Computed values

tetragonal RhCu2Al intermetallic (No. 99)
functional: r2SCAN
atomic volume: 12.5 Å³/atom

orthorhombic CsIO3 (No. 31)
functional: PBE0-1/3+SOC
atomic volume: 20.9 Å³/atom
lab value: CsIO3 (R3m): volume 20.37 Å³/atom (296 K, diffraction)

Cu2GaAlSeS3 (P1)
functional: PET-OMat-S (machine-learned potential)
atomic volume: 19.7 Å³/atom

MgZnO2 (P4/mmm)
functional: r2SCAN
atomic volume: 9.5 Å³/atom